1. rocksalt cadmium sulphide (Fm-3m), biaxially strained by -1% in the (110) plane: HISS mean atomic volume 20 Å³/atom; vs lab value: unstrained CdS (F-43m): volume = 24.81 Å³/atom (diffraction)
2. Ge3S5Se (Cm), (001) plane strained biaxially by +3%, remaining dimensions unchanged: SCAN+rVV10 theoretical min. direct gap 0.524 eV